First-principles data

1. Pd3Al in P4/mbm: DFT-PBEsol cell volume per atom 14.3 A^3/atom
2. Nb2Mn in I4/mcm: OFR2 (remark: doubtful) cell volume per atom 15.8 A^3/atom
3. MgPt5 in Cmmm: MACE-MPA-0 (machine-learned potential) cell volume per atom 15.5 A^3/atom
4. Ge2Ni2PdRu in #99: r2SCAN+rVV10 cell volume per atom 13.0 A^3/atom
5. SiF4 (silicon(IV) fluoride) in #217, 2 GPa: HSE06+D3 cell volume per atom 13.7 A^3/atom [experiment: SiF4 (I-43m) at ambient pressure: volume 15.83 Å³/atom (diffraction)]
6. BaSrPd2Ga2 in P-3m1: MACE-MPA-0 (machine-learned potential) cell volume per atom 26.5 A^3/atom
7. FeNi2Te4 in #12: DFT-r2SCAN cell volume per atom 19.9 A^3/atom
8. Au2Ti3 in #139: HSE12 cell volume per atom 16.9 A^3/atom